When orthorhombic Y2SiGe3 (C222_1) is calculated with GGA-PBEsol, the volume per atom is 21 A^3/atom.

We ran rev-vdW-DF2 on Ba2IrZnN (P4/mmm) (+2% uniaxial strain along [110], other dimensions held) (remark: without LO-TO splitting) and found that its top zone-centre optical mode is 783 cm^-1.

When cubic LaGaF6 (Fm-3m) is calculated with r²SCAN (remark: doubtful), the hole eff. mass (directional harmonic avg.) is 5.774 m₀.

We ran PET-OMat-S+D3(BJ) (machine-learned potential) on rhombohedral Cd2Zn3SSe4 (R3m) (-4.5% biaxial strain parallel to (11-20)) and found that its lowest zone-center optical phonon frequency (negative if imaginary) is 21.39 cm^-1.

When ceria (CeO2) (Fm-3m) (-4.5% biaxial strain in the (110) plane) is calculated with r²SCAN, the lowest zone-center optical phonon frequency (negative if imaginary) is 273.5 cm^-1, the mean electronic dielectric constant ε∞ is 6.717 and the direction-averaged n(0) is 2.592. Experimentally, unstrained CeO2 (Fm-3m) has an electronic permittivity of 5.31 (single crystal, transmissivity and reflectivity). Experimentally, unstrained CeO2 (fluorite, Fm-3m) has a refractive index of 2.2 (infrared).

When V4NiPd (Cmmm) is calculated with r²SCAN, the longest V bond length in the first coordination shell is 2.853 Å.

We ran HSE on cubic RhNiAs (F-43m) and found that its electronic DOS in a window of about ±0.2 eV centered on the Fermi energy is 0.397 states/eV per atom and its ⟨vF⟩ is 5.659 10⁵ m/s.

When tetragonal Al3P2As (I-4m2) ((001) plane strained biaxially by +3%, remaining dimensions unchanged) is calculated with r²SCAN, the total energy per atom referenced to zero strain is 21.83 meV per atom and the average in-plane normal stress (+ tensile, − compressive) is 5.174 GPa.

When tetragonal Rb2HgSiSe4 (I-42m) is calculated with r²SCAN, the hole eff. mass (directional harmonic avg.) is 1.423 m₀.

When monoclinic SrPb2O2Cl2 (C2/m) is calculated with rVV10, the CBM effective mass is 0.56 m₀.

We ran PBEsol+DMFT on VPtS3Te (P3m1) and found that its largest long-lived d-shell local moment in the paramagnetic state is 1.088 Bohr magnetons, its maximum short-time (τ = 0) d-shell moment is 2.093 Bohr magnetons and its quasiparticle mass enhancement factor m*/mb is 2.114.

When orthorhombic Sc6Ir3CuAg2 (Immm) is calculated with HSE, the calculated bandgap energy is 0.0 eV.